First-principles data

| Compound | Symmetry | System | Theory | Remark | Highest optical phonon frequency at Γ [1/cm] | expt. |
|---|---|---|---|---|---|---|
| wurtzite BN | - | - | PET-OMat-S+D3(BJ) (machine-learned potential) | without LO-TO splitting | 1124 | BN (hexagonal, AA' stacking, P63/mmc): highest zone-centre phonon = 1366 cm⁻¹ (Raman spectroscopy) |
| CdZnO₂ | P3m1 | (0001) plane strained biaxially by +2.4% | PBE+D3(BJ) | without LO-TO splitting | 506 | - |
| GaAlNP | P3m1 | -1% biaxial strain in the (10-10) plane | DFT (PBEsol) | without LO-TO splitting | 678 | - |
| TaMo | Pm-3m | (111) plane strained biaxially by +1% | vdW-DF-cx | without LO-TO splitting | 231 | - |
| BaSrZr₂O₆ | Amm2 | - | rigid-ion Morse (force field) | doubtful; without LO-TO splitting | 871 | - |
| InB₄P₅ | Cm | - | PET-OMat-S (machine-learned potential) | without LO-TO splitting | 734 | - |
| SiC | Pmma | - | DFT (LDA) | without LO-TO splitting | 1102 | SiC (3C (zinc blende), F-43m): highest zone-centre phonon = 797.5 cm⁻¹ (292 K, FTIR reflectance) |
| Zr₃Ti₃In₂C₂ | Pmmm | - | SevenNet-l3i5 (machine-learned potential) | without LO-TO splitting | 546 | - |